Calculations on the V-Sn compound VSn<sub>2</sub> (No. 180) with r2SCAN+rVV10 yield a volume of 19 Å³/atom. In the lab, VSn2 (Fddd) shows a volume of 20.24 Å³/atom (diffraction).